Calculated properties

At the PET-OMat-S (machine-learned potential) level, tetragonal ordered Ga$_{0.8}$Al$_{0.2}$Sb [I$\bar{4}$] shows a V/N of 30.1 Å3/atom.

According to PW91, cubic AuCo$_{4}$InS$_{8}$ [F$\bar{4}$3m] (P = 4 GPa) has a computed smallest valence-to-conduction band gap at the same k-point of 0.606 eV.

According to r2SCAN+rVV10, cubic AlScO$_{3}$ [Pm$\bar{3}$m] has an electron effective mass m* of 0.63 m₀.

As measured, unstrained WP (Pnma) has a volume of 14.39 Å³/atom (diffraction). At the PET-OMAD-S (machine-learned potential) level, MnP-type tungsten phosphide (+0.75% (001) biaxial strain) shows a V/N of 14.4 Å3/atom.

According to DFT-PBE, LiFeNbO4 [Imma] (no spin) has a lattice parameter a of 6.053 Å, a b-axis length of 6.158 Å, a unit-cell parameter c of 7.798 Å, a mass per unit volume of 5.020 g/cc and a nearest-neighbor distance averaged over all atoms of 1.965 Å.

According to PBE+D3(BJ), NbW2MoSe8 [Pmm2] (+1.5% biaxial strain in the (010) plane, other dimensions held) has a strain energy per atom of 5.908 meV/atom and an average in-plane stress (σ$_{xx}$ + σ$_{yy}$)/2 (tensile > 0) of 3.165 GPa.

According to DFT (r2SCAN), tetragonal Pb$_{2}$Cd$_{3}$ZnSe$_{6}$ [P4/mmm] (P = 2 GPa) has a change in cell volume of -3.070 %.

In the lab, unstrained FeCr2S4 (Fd-3m) shows a volume of 17.85 Å³/atom (diffraction). According to SevenNet-0 (machine-learned potential), cubic iron chromium sulfide [Fd$\bar{3}$m] (under uniaxial strain of -1.2% in the [110] direction) has a V/N of 16.6 Å3/atom.

At the PET-MAD-S 1.6 (machine-learned potential) level, MgZnO2 [C2/m] (+1.5% biaxial strain in the (001) plane) shows a V/N of 9.7 Å3/atom.

According to DFT-PBE, hexagonal KSrCO$_{3}$F [P$\bar{6}$m2] (+1% (0001) biaxial strain) has a strain energy per atom of 0.772 meV/atom and an average in-plane stress (σ$_{xx}$ + σ$_{yy}$)/2 (tensile > 0) of 1.012 GPa.

At the DFT-PBE level, trigonal chromium(II) bromide [P$\bar{3}$m1] (P = 3 GPa) shows a density of electronic states g(E) within roughly 0.2 eV on either side of the Fermi level of 1.116 states/eV per atom, an average Fermi velocity of 1.718 10⁵ m/s, a spin polarization ratio near the Fermi energy of 100 % and a maximum atom-resolved spin moment of 3.744 Bohr magnetons.

At the DFT-PBE level, monoclinic Ta$_{4}$Co$_{6}$RhCu [Cm] (P = 4.5 GPa) shows a density of electronic states g(E) within roughly 0.4 eV on either side of the Fermi level of 1.254 states/eV per atom, a spin polarization ratio near the Fermi energy of -7.59 % and a maximum atom-resolved spin moment of 0.841 Bohr magnetons.

According to SevenNet-l3i5 (machine-learned potential), monoclinic In$_{2}$GaAl$_{3}$Sb$_{3}$As$_{3}$ [Cm] has a θ$_{D}$^el of 228.7 K.

According to PW91, PtCoNi2Si8 [P4mm] has a density of electronic states g(E) within roughly 0.4 eV on either side of the Fermi level of 0.217 states/eV per atom.

At the DFT (LDA) level, trigonal Si$_{2}$CGe [P3m1] (remark: doubtful: it includes the strain energy of another functional's geometry) shows a heat of formation of 0.34 eV atom⁻¹.

At the DFT-PBEsol level, Zn4Te3S [Cm] (+3% uniaxial strain along [010], other dimensions held) shows a nearest-neighbor distance averaged over all atoms of 2.500 Å, a min. S–1NN distance of 2.377 Å and a longest S–neighbour distance in the first coordination sphere of 2.492 Å.

According to DFT-PBE, monoclinic CaHBO$_{3}$ [P2$_{1}$/c] (-1% (001) biaxial strain) (remark: doubtful) has a direction-averaged hole mass m$_{h}$ (harmonic mean) of 3.485 m₀.

In the lab, unstrained SrTiO3 (perovskite, Pm-3m) shows a smallest direct gap of 3.75 eV (ellipsometry). According to PBEsol+SOC, cubic SrTiO3 [Pm-3m] (+2% biaxial strain in the (001) plane, other dimensions held) has a computed smallest valence-to-conduction band gap at the same k-point of 2.128 eV.

At the DFT (LDA) level, rhombohedral ScIn$_{3}$O$_{6}$ [R3] shows a heat of formation of -2.41 eV atom⁻¹.

According to DFT (r2SCAN), rhombohedral Zr$_{2}$Nb$_{2}$MoC$_{5}$ [R$\bar{3}$m] has a density of electronic states g(E) within roughly 0.2 eV on either side of the Fermi level of 0.317 states/eV per atom.

According to DFT-PBEsol, ScGe2TaO6 [P4/mmm] has an electron effective mass m* of 0.25 m₀.

According to DFT-PBE, trigonal HfSnSSe$_{3}$ [P3m1] has a direction-averaged hole mass m$_{h}$ (harmonic mean) of 0.612 m₀.

At the PET-OMat-S (machine-learned potential) level, hexagonal MgY [P$\bar{6}$m2] shows a θ$_{D}$^el of 235.5 K.

At the DFT-PBEsol level, a two-dimensional crystal of vanadium diselenide shows an IP of 5.50 eV.

According to DFT-PBEsol, B33 ZrNi has a density of electronic states g(E) within roughly 0.2 eV on either side of the Fermi level of 0.678 states/eV per atom and an average Fermi velocity of 3.171 10⁵ m/s.

According to PET-OMat-S (machine-learned potential), Ba2ZrTiO6 [Fm-3m] (-2% biaxial strain in the (001) plane) (remark: without LO-TO splitting) has a highest optical phonon frequency at Γ of 784 cm⁻¹.

According to SevenNet-0 (machine-learned potential), trigonal ordered Cd$_{0.5}$Zn$_{0.5}$S [P3m1] (remark: without LO-TO splitting) has a highest optical phonon frequency at Γ of 294 cm⁻¹.

According to DFT-PBE, cubic CsLiNiF$_{6}$ [F$\bar{4}$3m] has a V/N of 17.9 Å3/atom.

According to DFT-PBEsol, ZrSnSe2Te2 [P2/m] has a density of electronic states g(E) within roughly 0.2 eV on either side of the Fermi level of 0.378 states/eV per atom.

According to DFT-PBE, NbCu2 [P6422] (at 3 GPa) has a computed band-gap energy of 0.00 eV.

According to DFT (LDA), tetragonal ordered Cd$_{0.5}$Hg$_{0.5}$Se [P$\bar{4}$m2] has a V/N of 27.8 Å3/atom.

At the PET-OMAD-S (machine-learned potential) level, trigonal In$_{4}$GaAlAs$_{6}$ [P3m1] shows a V/N of 26.4 Å3/atom.